tetragonal V₄W [I4/m, No. 87], biaxially strained by +2% in the (001) plane by DFT (r2SCAN) => V/N 14.1 Å3/atom
IrCu4Al5 [P4/mmm] by DFT (r2SCAN) => volumetric mass density 7.382 g/cm^3, mean distance to the closest neighbouring atom 2.563 angstrom, lattice parameter along the a axis 2.921 angstrom, unit-cell edge length c 15.33 angstrom, average of the 8 shortest interatomic distances from the Cu site 2.570 angstrom
AuBiOS [Cmme] by DFT (r2SCAN) => N(E) within ~0.2 eV of E_F 0.030 states/eV per atom
tetragonal Mo₇Hf [P4/mmm, No. 123] by DFT (r2SCAN) => volumetric mass density 10.90 g/cm^3, mean distance to the closest neighbouring atom 2.748 angstrom, lattice parameter along the a axis 4.499 angstrom, unit-cell edge length c 6.396 angstrom, average of the 8 shortest interatomic distances from the Hf site 2.785 angstrom
rhombohedral ordered Mg₀.₅Zn₀.₅In [R-3m, No. 166] by AM05 (remark: doubtful: the k-mesh, or the interpolation on it, may be too coarse) => N(E) within ~0.2 eV of E_F 0.318 states/eV per atom
LiCa2AgCl6 [R3], at 1 GPa by vdW-DF => hole eff. mass (directional harmonic avg.) 3.474 m_0
IrCo6Pt [P-6m2] by DFT (PBEsol) => E_form -0.02 eV/atom
tetragonal HgPbSe₂ [P4/mmm, No. 123] by MS-B86bl => E_form -0.20 eV/atom
trigonal LuLi₃As₂ [P-3m1, No. 164] by hybrid DFT (HSE06) => calculated min. direct gap 1.974 eV, hole eff. mass (directional harmonic avg.) 0.260 m_0, isotropic shear modulus μ (Hill approximation) 51.08 GPa, Hill Young's modulus E_H 119.3 GPa, elastic modulus C11 136.6 GPa, elastic modulus C12 26.72 GPa
tetragonal Ag₅MgSr [I-4m2, No. 119], biaxially strained by -0.5% in the (001) plane by PET-MAD-S 1.6 (machine-learned potential) => V/N 20.6 Å3/atom
tetragonal Ga₂In [I4/mmm, No. 139] by WC => N(E) within ~0.2 eV of E_F 0.411 states/eV per atom, mean Fermi velocity ⟨v_F⟩ 13.54 10⁵ m/s
rhombohedral Ga₂Y₂Sc₃N₇ [R3m, No. 160], biaxially strained by -1.2% in the (0001) plane by SevenNet-l3i5 (machine-learned potential) => V/N 11.8 Å3/atom
triclinic C₆H₈Al₂O₄ [P-1, No. 2], uniaxial [001] strain of +2%, laterally clamped by DFT (LDA) => calculated min. direct gap 3.386 eV
tetragonal Al₆IrLa [P4/mmm, No. 123] by vdW-DF2 => N(E) within ~0.2 eV of E_F 0.369 states/eV per atom
WCo2Zn [P4/mmm], -2.4% biaxial strain in the (001) plane by rMS-RPBEl => V/N 12.0 Å3/atom
trigonal Pb₃Cu₃Se₅Te [P3m1, No. 156] by MS0 => N(E) within ~0.4 eV of E_F 0.556 states/eV per atom
monoclinic In₂Ge₂S₇ [C2/m, No. 12] by DFT (PBEsol) => volumetric mass density 3.798 g/cm^3, mean distance to the closest neighbouring atom 2.274 angstrom, unit-cell edge length c 6.082 angstrom, S-site bond distance averaged over the first neighbor shell 2.223 angstrom
orthorhombic ZnGeN2 [Pna21], -1% uniaxial strain along [001] by DFT (r2SCAN) => V/N 11.3 Å3/atom; vs experimental value: unstrained ZnGeN2 (Pna21): volume 11.40 Å³/atom (diffraction)
tetragonal CuCsF₄ [P4/mmm, No. 123] by DFT (r2SCAN) => N(E) within ~0.2 eV of E_F 0.234 states/eV per atom
BaMgSi [P63/mmc] by MACE-MPA-0 (machine-learned potential) => isotropic shear modulus μ (Hill approximation) 19.98 GPa, Hill Young's modulus E_H 50.70 GPa, elastic modulus C11 81.32 GPa, elastic modulus C12 36.04 GPa, elastic modulus C13 26.20 GPa, elastic modulus C33 32.89 GPa
Zr2NbB4 [Immm] by PET-MAD-S 1.6 (machine-learned potential) => B_0 183 GPa
trigonal Sc₂C [P-3m1, No. 164], (0001) in-plane biaxial strain of -2.25%, no out-of-plane cell relaxation by WC => N(E) within ~0.2 eV of E_F 0.843 states/eV per atom, mean Fermi velocity ⟨v_F⟩ 2.146 10⁵ m/s
monoclinic Ge₃Si₂C [Cm, No. 8], at 12 GPa by DFT (PBEsol) => V/N 16.0 Å3/atom
CO₂-III [Cmce, No. 64] by HSE06+D3 => distance from carbon to the furthest atom in its first coordination sphere 1.162 angstrom
orthorhombic ordered Mg₀.₄Cd₀.₄Zn₀.₂S [Imm2, No. 44] by r²SCAN0 => reflectance (589 nm) 12.46 %, index of refraction at 589 nm 2.091, extinction coefficient at 589 nm 0.000, index of refraction at 193 nm 2.618, extinction coefficient at 193 nm 0.746
tetragonal TiPt [P4/mmm, No. 123] by HISS => calculated bandgap 0.00 eV
orthorhombic Pt₃Ti₂ [Immm, No. 71] by SCAN+rVV10 (remark: doubtful: it includes the strain energy of another functional's geometry) => E_form -1.14 eV/atom
CaCdGa3 [I-4m2] by DFT (r2SCAN) => volumetric mass density 5.746 g/cm^3, mean distance to the closest neighbouring atom 2.705 angstrom, lattice parameter along the a axis 4.319 angstrom, unit-cell edge length c 11.21 angstrom, average of the 4 shortest interatomic distances from the Cd site 2.676 angstrom
orthorhombic Sn₈AgNi [C222, No. 21] by DFT (PBEsol) => E_form -0.10 eV/atom
BaZnGe2O6 [R-3] by hybrid DFT (HSE06) => calculated min. direct gap 4.850 eV, isotropic shear modulus μ (Hill approximation) 49.11 GPa, Hill Young's modulus E_H 128.6 GPa, elastic modulus C11 262.6 GPa, elastic modulus C12 92.46 GPa, elastic modulus C13 32.30 GPa
orthorhombic Cu₂Ca₃O₅ [Immm, No. 71] by DFT (r2SCAN) => calculated bandgap 0.00 eV
trigonal Sn₃S₄Te₂ [P3m1, No. 156], biaxially strained by -1% in the (0001) plane by rev-vdW-DF2 => calculated bandgap 0.00 eV